Computed values

We ran MACE-MPA-0 (machine-learned potential) on hexagonal BaNbO3 [P63/mmc, #194] and found that its bulk modulus is 135 GPa. We ran DFT-PBEsol on orthorhombic BaCa2As2 [Cmc21, #36] and found that its bulk modulus is 39 GPa. We ran PET-OMAD-S (machine-learned potential) on monoclinic Ga3AlAs2PSb [Pm, #6] and found that its bulk modulus is 63 GPa. We ran MACE-MPA-0 (machine-learned potential) on rhombohedral BiRuO3 [R3c, #161] and found that its bulk modulus is 123 GPa. When trigonal Sc5AlN6 [P31m, #157] is calculated with PET-OMAD-S (machine-learned potential), the bulk modulus is 164 GPa. We ran PET-MAD-S 1.6+D3(BJ) (machine-learned potential) on rock salt calcium selenide [Fm-3m, #225] and found that its bulk modulus is 52 GPa. Experiment gives CaSe (Fm-3m) a bulk modulus of 51 GPa (equation of state). When trigonal AuCuSb2 [P-3m1, #164] is calculated with PET-OMAD-S (machine-learned potential), the bulk modulus is 91 GPa. When trigonal CoCuSbAs [P3m1, #156] is calculated with MACE-MPA-0 (machine-learned potential), the bulk modulus is 102 GPa. When monoclinic Hf3VO8 [C2/m, #12] is calculated with PET-OMat-S (machine-learned potential), the bulk modulus is 208 GPa. When monoclinic ordered HgSe0.25Te0.75 [Cm, #8] is calculated with PET-OMat-S+D3(BJ) (machine-learned potential), the bulk modulus is 39 GPa. When ZrN [P63/mmc] is calculated with MACE-MPA-0 (machine-learned potential), the bulk modulus is 226 GPa. In experiments on ZrN (Fm-3m), the bulk modulus is 216 GPa (single crystal, from measured single-crystal elastic constants). When rhombohedral Pt3Pd2 [R-3m, #166] is calculated with MACE-MPA-0 (machine-learned potential), the bulk modulus is 213 GPa. We ran SevenNet-0 (machine-learned potential) on rhombohedral MgZnGe2O6 [R3, #146] and found that its bulk modulus is 164 GPa. When monoclinic SnSi11 [Cm, #8] is calculated with PET-OMAD-S (machine-learned potential), the bulk modulus is 82 GPa. When SnC3Si12 [P3m1] is calculated with MACE-MPA-0 (machine-learned potential), the bulk modulus is 85 GPa. We ran SevenNet-0 (machine-learned potential) on rhombohedral ScInGa2O6 [R3, #146] and found that its bulk modulus is 180 GPa. We ran MACE-MPA-0 (machine-learned potential) on Fe2Co3PtNi2 [Pmmm] and found that its bulk modulus is 197 GPa. When trigonal Ga2AlAs2Sb [P3m1, #156] is calculated with DFT-PBE, the bulk modulus is 57 GPa. When TiNbSi4 [Amm2] is calculated with PET-OMAD-S (machine-learned potential), the bulk modulus is 144 GPa. We ran MACE-MPA-0 (machine-learned potential) on monoclinic Sc3HfZr2FeTe2 [Pm, #6] and found that its bulk modulus is 76 GPa. We ran PBE+D3(BJ) on WMoTe4 [Cm] and found that its bulk modulus is 48 GPa. We ran PET-OMAD-S+D3(BJ) (machine-learned potential) on cubic ZnO (zinc oxide) [F-43m, #216] and found that its bulk modulus is 149 GPa. As measured, ZnO (wurtzite, P63mc) has a bulk modulus of 139 GPa. We ran PET-OMat-S (machine-learned potential) on orthorhombic ordered Si1.5Ge0.5C [C2221, #20] and found that its bulk modulus is 145 GPa. When monoclinic BaMg2N2 [P2/m, #10] is calculated with PET-OMAD-S (machine-learned potential), the bulk modulus is 64 GPa.